Formula & Space group & Case & Method & Remark & Result & measured \\
\hline
ScInAl2N4 & I-4 & - & PET-OMat-S (machine-learned potential) & - & volume 12.8 Å³/atom & - \\
tetragonal PtNi3Ge2Si2 & P4mm & - & PBE & - & volume 13.4 Å³/atom & - \\
rock-salt silver monobromide & Fm-3m & - & revPBE+D3(BJ) & - & average electron effective mass 0.21 m0 & electron mass 0.29 m_e (weighted average over directions) \\
rhombohedral MnSbS3 & R-3 & biaxially strained by -2.4% in the (0001) plane & optB88-vdW+U & doubtful: the gap is so narrow that the bands may be crossed or inverted & computed Eg (direct) 0.622 eV & - \\
hexagonal LaCrGe3 & P6_3/mmc & biaxially strained by +1.5% in the (11-20) plane & r2SCAN & - & DOS near EF (about ±0.2 eV) 0.428 states/eV per atom; spin polarisation near the Fermi level 45.98 %; largest single-site spin moment (m_max) 2.541 μ_B & unstrained LaCrGe3 (hexagonal BaNiO3-type, P63/mmc): ordered moment 1.22 μB (for Cr, neutron diffraction) \\
MgCd2CuO4 & Amm2 & - & PBE & - & net magnetic moment μ 0.13 μ_B/atom & - \\
monoclinic Co3IrSiGe & Pm & - & PBE & - & density ρ 10.80 g cm⁻³; mean nearest-neighbor separation 2.363 angstrom; lattice parameter a 5.125 angstrom; unit cell dimension b 3.824 angstrom; unit-cell parameter c 7.369 angstrom; β angle of the conventional unit cell 90.09 ° & - \\
orthorhombic Ni4InGaZn2 & Pmmm & - & PBEsol & - & volume 12.5 Å³/atom & - \\